Simulation summary

Task: estimate the r2SCAN result for orthorhombic Mn4AlB4 (Immm).
Answer: shear modulus μ 152.7 GPa and Young's modulus E 346 GPa

Q: What does r2SCAN give for tetragonal AcTcSi (P4/nmm)?
A: The theoretical energy band gap is 0.00 eV.

Task: estimate the HSE06 result for monoclinic KHg2ScO4 (C2/m).
Answer: theoretical energy band gap 3.20 eV

Task: estimate the r2SCAN+rVV10 result for Mg2SnSb2 (P-3m1).
Answer: formation energy from the elements -0.28 eV per atom

Task: estimate the r2SCAN result for C14 Laves phase YbMg2.
Answer: density ρ 4.57 g/cc, energy relative to the most stable decomposition products -48 meV/atom, cohesive energy 1.94 eV per atom and Fermi-level density of states 0.93 per eV per atom

Q: What does r2SCAN give for cubic Tl8Se7 (Fm-3m)?
A: The magnetization M is 0.00 Bohr magnetons per atom.

Task: estimate the r2SCAN result for TlBa2Ta3O10 (P4/mmm).
Answer: conduction-band effective mass 0.45 m_0

Q: What does r2SCAN give for NaNiAl2 (Cmcm) (no spin)?
A: The density ρ is 2.96 g/cc, the cohesive energy is 3.41 eV per atom and the Fermi-level density of states is 0.296 per eV per atom.

Task: estimate the r2SCAN result for KVOF4 (Pna21).
Answer: density ρ 2.80 g/cc, energy relative to the most stable decomposition products 18 meV/atom and cohesive energy 4.74 eV per atom

Task: estimate the PBEsol result for hexagonal MgBeSi (P6_3/mmc).
Answer: volume 15.3 Å^3/atom

Task: estimate the r2SCAN result for orthorhombic Gd2IrPtH4 (Amm2).
Answer: theoretical energy band gap 0.00 eV

Task: estimate the r2SCAN result for Cs4NaHf3H2F19 (P21/m).
Answer: formation energy from the elements -3.48 eV per atom

Task: estimate the r2SCAN result for NaLiO (P63/mmc) (remark: without LO-TO splitting).
Answer: highest-frequency Γ mode without LO–TO splitting 556 cm^-1

Task: estimate the r2SCAN with spin-orbit coupling result for rhombohedral Tl3SbS3 (R3m).
Answer: bandgap computed using r2SCAN with SOC 0.67 eV
As measured, it has a band gap of 1.48 eV (direct).

Task: estimate the r2SCAN result for triclinic RbSbBrF3 (P-1).
Answer: volume 22.5 Å^3/atom
In experiments on RbSbBrF3 (P-1), the volume is 22.29 Å³/atom (diffraction).

Task: estimate the r2SCAN result for trigonal KGeSiH (P3m1).
Answer: theoretical E_P at the smallest direct gap 9.01 eV and theoretical optical absorption edge minus bandgap 0.14 eV

Task: estimate the r2SCAN+rVV10 with independent particles and HSE06's gap, where absorption reaches 1 per μm result for Rb2Se3 (Cmc21) (remark: by direct transitions alone, 0.13 eV above the indirect gap).
Answer: optical absorption edge taken at α = 1 μm⁻¹ 1.70 eV

Q: What does r2SCAN give for MgPdH (P213)?
A: The transport spin polarization (negative if minority spins dominate) is 0.0 %.

Q: What does r2SCAN give for tetragonal La2SnSbTe2 (P-4m2)?
A: The magnetization M is 0.00 Bohr magnetons per atom.

Task: estimate the anisotropic Eliashberg theory in PBEsol result for tetragonal Mo2ReTc (P4_2/mmc).
Answer: anisotropic Eliashberg T_c 17.7 K

Q: What does PBEsol, of the electrons alone give for RbNaTa2O6 (Pmm2)?
A: The optical refractive index is 2.314 and the birefringence is 0.029.

Q: What does PBEsol give for cubic RuSn2 (Fm-3m)?
A: The ω_ln is 8.8 meV, the defect-free London length λ_L is 51 nm, the superconducting coherence length in the clean limit is 38 nm, the relative width of the superconducting gap distribution on the Fermi surface is 27 % and the λ⟨ω²⟩ is 155 meV².

Task: estimate the a learned potential, Reuss's bound at 300 K, on a structure that the potential relaxed and DFT didn't result for monoclinic Mg2Zn3Si4As9 (C2).
Answer: Reuss-averaged bulk modulus B_R at 300 K (ML potential) 68.7 GPa

Q: What does r2SCAN+rVV10 give for Hf2GeTe2 (R-3m)?
A: The theoretical energy band gap is 0.00 eV.